Calculated properties

At the DFT-r2SCAN level, Gd2VO4(AsO4) in I-4m2 shows a theoretical band gap of 3.83 eV. At the DFT-r2SCAN level, MnCo7 intermetallic in Im-3m shows a mean surface energy of the equilibrium shape of 2.513 J/m², a flatness of the equilibrium shape of 1, an elongation of the equilibrium shape of 1, a sphericity of the equilibrium shape of 0.97 and a formation energy of a 5 nm particle of 0.151 eV per atom. At the DD-RSH-CAM with spin-orbit coupling level, NaSrHfNbO6 in F-43m shows a theoretical excess of the least direct gap over the band gap by DD-RSH-CAM of 0.00 eV. At the r²SCAN+rVV10 level, Sr2Pd2Bi3 intermetallic in Cmcm shows a volume of 27.6 Å³/atom. At the r²SCAN+rVV10 level, MnF3 (manganese fluoride) in C2/c (remark: the magnetic order is undecided) shows a net magnetic moment of 1.00 μB/atom. According to DFT-r2SCAN, an interstitial Cu atom in G-type La2Si2O7 has a binding energy of one added Cu atom of -3.32 eV, a volume that one added Cu atom takes up of 7.5 Å³ and a change of the cell's net moment with one Cu atom added of 1 μB. According to DFT-r2SCAN, a neutral O vacancy defect in Mg2InSbO6 in R3 has a change of the net moment by a vacancy of 0.00 μB. According to BEEF-vdW, on RPBE's structures, Ti2CN(001) surface in P4/mmm has an adsorption energy of H by BEEF-vdW of 0.02 eV, an adsorption energy of OH by BEEF-vdW of -0.52 eV and an adsorption energy of H less that of OH by BEEF-vdW of 0.54 eV. According to DFT-r2SCAN, Ba3Tm2O6 (barium thulium oxide) in I4/mmm has a binding energy of a hydrogen-like donor of 114.6 meV, an orbital radius of a hydrogen-like donor of 3.1 Å and a static permittivity that screens a point charge of 24.5. At the DFT-r2SCAN level, Ta7Al intermetallic in Pm-3 shows a net magnetic moment of 0.00 μB/atom. At the DFT-HSE06 level, Ba2YInTe5 (barium yttrium indium telluride) in Cmc21 shows a theoretical least direct gap of 1.40 eV and a theoretical band gap with spin-orbit coupling of 1.14 eV. Experiment gives it a band gap of 1.36 eV (powder, diffuse reflectance). At the DFT-HSE06 level, Sr2Ga6O11 in Pnnm shows a theoretical least direct gap of 4.56 eV, a density of 5.21 g/cm³ and an energy above competing phases of 15 meV/atom.